dimolybdenum boride (space group Cmcm, No. 63) by DFT-r2SCAN => cell volume per atom 12.1 Å3/atom; vs experiment: Mo2B (I4/mcm): volume = 12.15 Å³/atom (diffraction)
PtSnS (space group P2$_1$3, No. 198), face: (1 0 0), atoms: as cut by a search for surface states (r²SCAN) => calculated energy range of the band gap covered by surface states 0.87 eV
D019 La$_3$Al by DFT-r2SCAN => magnetic moment 0.00 μB per atom
CdIn$_2$GeN$_4$ (space group I$\bar{4}$2m, No. 121) by the study of doping limits (r²SCAN, against HSE06's band edges) => n-type doping limit below the conduction band minimum -1.82 eV, p-type dopability limit above the valence band edge 2.04 eV, higher of the two doping limits, each measured into the gap from its band edge 2.04 eV
SrAl$_2$Sb$_2$O$_7$ (space group R$\bar{3}$, No. 148) by r²SCAN+rVV10 => E$_{form}$ -2.57 eV atom⁻¹
monoclinic gallium telluride by r²SCAN+rVV10 => B$_0$ 24 GPa; vs experiment: bulk modulus = 30 GPa (lattice constants under pressure)
V4SiC2 (space group Cmcm), interstitial N by DFT-r2SCAN => binding energy E$_b$ of one inserted N atom -0.55 eV, ΔV on adding one N atom 7.7 Å^3, change in the cell's net magnetic moment due to a single nitrogen interstitial 0.00 μ_B
AgV$_2$O$_6$ (space group P$\bar{1}$, No. 2) by DFT-HSE06 => calculated E$_g$ 1.92 eV